{"compound": "SrLuCuSe₃ (strontium lutetium copper selenide)", "space_group": "Cmcm, No. 63", "system": "lutetium-site zirconium (ZrLu), 1 in 6", "method": "r2SCAN", "net spin magnetic moment per cell [Bohr magnetons]": 1, "maximum spin magnetic moment on a single atom [Bohr magnetons]": 0.570}
{"compound": "Ta-Pd-Al compound Ta₂PdAl₃", "space_group": "P6₃/mmc, No. 194", "method": "PET-OMAD-S (machine-learned potential)", "c44 [GPa]": 93.41, "Poisson's ratio ν_H in the Hill approximation": 0.252, "longitudinal sound speed in the polycrystalline material [km/s]": 5.476, "shear sound speed (polycrystalline) [km/s]": 3.154, "θ_D from elastic constants [K]": 420.2}
{"compound": "NaPb₄B₃N₆", "space_group": "Im3̄m, No. 229", "method": "HSE06", "DOS within ~0.4 eV of E_F [states/eV per atom]": 0.051, "Hill-averaged shear modulus G_H [GPa]": 39.15, "aggregate Young's modulus Y (VRH) [GPa]": 101.1, "c11 [GPa]": 135.9, "c12 [GPa]": 53.04, "c44 [GPa]": 37.71}
{"compound": "Au-Sn compound AuSn", "system": "(110) film, about 15 Å thick", "method": "LDA", "calculated E_gap [eV]": 0.00}
{"compound": "VSn₃S₄Te₄", "space_group": "P3m1, No. 156", "system": "sulfur-site arsenic (As_S) (site 4 of 4), 1 in 12", "method": "rVV10", "remark": "doubtful: the cells may differ in a second way, such as a distortion that only some of them made, so their differences needn't come from the stated change", "DOS within ~0.4 eV of E_F [states/eV per atom]": 0.562, "electron spin polarization in an energy window around E_F [%]": 22.23, "net spin magnetic moment per cell [Bohr magnetons]": 3.58, "maximum spin magnetic moment on a single atom [Bohr magnetons]": 1.379}
{"compound": "Ni₂Si₃ (nickel silicide)", "space_group": "P6₃/mmc, No. 194", "method": "LDA", "DOS within ~0.4 eV of E_F [states/eV per atom]": 0.283}
{"compound": "P₂WO₈", "space_group": "C2/m, No. 12", "system": "phosphorus-site silicon (SiP) (site 2 of 2), 1 in 8", "method": "rVV10", "remark": "doubtful: the cell isn't fully relaxed", "energy of substitution [eV]": -0.05}
{"compound": "PrCo₂B₂ (praseodymium cobalt boride)", "space_group": "I4/mmm, No. 139", "system": "(101) slab, 6.6 Å film", "method": "PBEsol+DMFT", "remark": "4f levels left out", "calculated E_gap [eV]": 0.00}
{"compound": "Pd-Cu-Ga compound Pd₅CuGa₆", "space_group": "Cmmm, No. 65", "method": "PET-OMat-S (machine-learned potential)", "Hill-averaged shear modulus G_H [GPa]": 17.55, "aggregate Young's modulus Y (VRH) [GPa]": 50.24, "Poisson's ratio ν_H in the Hill approximation": 0.431, "longitudinal sound speed in the polycrystalline material [km/s]": 3.938, "shear sound speed (polycrystalline) [km/s]": 1.368, "θ_D from elastic constants [K]": 187.9}
{"compound": "HfSnS2Se2", "space_group": "P2/m", "method": "SOGGA", "DOS within ~0.4 eV of E_F [states/eV per atom]": 0.251}
{"compound": "zinc blende GaSb", "system": "gallium-site arsenic (AsGa), 1 in 16", "method": "HSE06", "calculated largest energy gap near the Fermi level [eV]": 0.334, "calculated HOMO-LUMO energy gap ΔE_HL [eV]": 0.334, "experiment": "undoped GaSb (ZnS type, F-43m): band gap = 0.7 eV (298 K)"}
{"compound": "TiGaAl", "space_group": "I41/amd", "system": "neutral Ti-on-Al antisite, 24-atom cell, from the pure elements", "method": "PBEsol", "ΔE_f [eV]": 0.68}
{"compound": "Sr-Pt-Sn compound Sr₂Pt₃Sn", "space_group": "R3̄m, No. 166", "method": "SCAN", "DOS within ~0.4 eV of E_F [states/eV per atom]": 0.439}
{"compound": "Co-Ni-Al compound CoNiAl₆", "space_group": "R3m, No. 160", "system": "neutral aluminum-site vacancy (VAl) (site 1 of 6), 32-atom cell", "method": "r2SCAN", "DOS within ~0.4 eV of E_F [states/eV per atom]": 0.530, "electron spin polarization in an energy window around E_F [%]": -26.55, "net spin magnetic moment per cell [Bohr magnetons]": 7.437, "maximum spin magnetic moment on a single atom [Bohr magnetons]": 1.711}
{"compound": "W-Ru-Al compound WRu₆Al₅", "space_group": "Cmmm, No. 65", "system": "neutral tungsten-on-aluminum antisite (WAl) (site 3 of 3), 36-atom cell", "method": "r2SCAN", "mean radial displacement of the defect's first coordination shell (positive outward) [angstrom]": 0.001, "greatest distance moved by any host atom [angstrom]": 0.038}
{"compound": "WMo₂SnS₈ (tungsten molybdenum tin sulfide)", "space_group": "Pm, No. 6", "system": "sheet, 1 layer", "method": "r²SCAN+D3(BJ)", "remark": "doubtful", "electron work function [eV]": 5.84}
{"compound": "Y₃Sc₃AsS₅", "space_group": "Cm, No. 8", "method": "HISS", "volume per atom [A^3/atom]": 19.7}
{"compound": "TaS₂ (tantalum sulfide)", "space_group": "R3̄m, No. 166", "system": "sulfur-site oxygen (OS), 12.5% O", "method": "r²SCAN+D3(BJ)", "DOS within ~0.4 eV of E_F [states/eV per atom]": 0.445}
{"compound": "Ca2Ir4NiP3", "space_group": "P-4m2", "system": "neutral Ca vacancy, 30-atom cell", "method": "PBEsol", "DOS within ~0.4 eV of E_F [states/eV per atom]": 0.565}
{"compound": "La₆BiAs₃Te₂", "space_group": "P1̄, No. 2", "method": "r²SCAN+SOC", "DOS within ~0.4 eV of E_F [states/eV per atom]": 0.383}
{"compound": "Ag2SiSe3", "space_group": "Cmc21", "system": "(100) surface, 12.0 Å film", "method": "HISS", "calculated minimum direct band gap [eV]": 2.623}
{"compound": "CdI2-type ZrTe₂", "system": "zirconium-site lead (PbZr), 1 in 9", "method": "rVV10", "energy of substitution [eV]": 2.73}
{"compound": "Li₈PtO₆ (lithium platinum oxide)", "space_group": "R3̄, No. 148", "system": "oxygen-site nitrogen (NO), 4.17% N", "method": "TPSSh", "calculated largest energy gap near the Fermi level [eV]": 1.757, "calculated HOMO-LUMO energy gap ΔE_HL [eV]": 1.757, "net spin magnetic moment per cell [Bohr magnetons]": 1, "maximum spin magnetic moment on a single atom [Bohr magnetons]": 0.506}
{"compound": "YbCu4Al8", "space_group": "Immm", "system": "neutral Yb-on-Cu antisite, 26-atom cell", "method": "OFR2", "DOS within ~0.4 eV of E_F [states/eV per atom]": 0.309}
{"compound": "NbRhSb (niobium rhodium antimonide)", "space_group": "F4̄3m, No. 216", "system": "(110) slab, 6.5 Å film", "method": "MACE-MPA-0 (machine-learned potential)", "surface energy γ [J/m2]": 1.35}
{"compound": "Cd₄ZnS₃Se₂", "space_group": "Cm, No. 8", "method": "Stillinger-Weber (force field)", "remark": "without LO-TO splitting", "highest-frequency Γ mode without LO–TO splitting [1/cm]": 420}
{"compound": "La2Pt6PdB", "space_group": "R-3m", "system": "Y substituting for La, 1 in 8", "method": "PBEsol", "energy of substitution [eV]": 0.14}
{"compound": "YbH2O2Cl", "space_group": "P21/m", "method": "r2SCAN", "unit-cell edge length a [angstrom]": 6.173, "lattice parameter b [angstrom]": 3.552, "cell parameter along the c axis [angstrom]": 6.619, "experiment": "a = 6.173, b = 3.526, c = 6.541 Å (single crystal, 141 K, single-crystal X-ray diffraction, on the paper's own axes)"}
{"compound": "KNaPb2Br6", "space_group": "R3", "system": "neutral Br-on-Pb antisite (site 2 of 2), 30-atom cell, from the pure elements", "method": "PBEsol", "ΔE_f [eV]": 3.46}
{"compound": "ordered Cd₀.₇₅Zn₀.₂₅O", "space_group": "Cmmm, No. 65", "system": "neutral zinc-on-cadmium antisite (ZnCd) (site 1 of 2), 32-atom cell", "method": "r²SCAN+D4", "calculated largest energy gap near the Fermi level [eV]": 0.253, "calculated HOMO-LUMO energy gap ΔE_HL [eV]": 0.253, "experiment": "undoped Cd0.75Zn0.25O (alloy, Fm-3m): optical gap = 2.8 eV"}
{"compound": "Sc4CoSb", "space_group": "C2/c", "method": "r2SCAN", "volume per atom [A^3/atom]": 21.8}
{"compound": "Na₃InCl₆ (sodium indium chloride)", "space_group": "R3, No. 146", "system": "neutral indium-on-sodium antisite (InNa) (site 3 of 3), 30-atom cell", "method": "PBEsol", "calculated largest energy gap near the Fermi level [eV]": 2.096, "calculated HOMO-LUMO energy gap ΔE_HL [eV]": 2.096}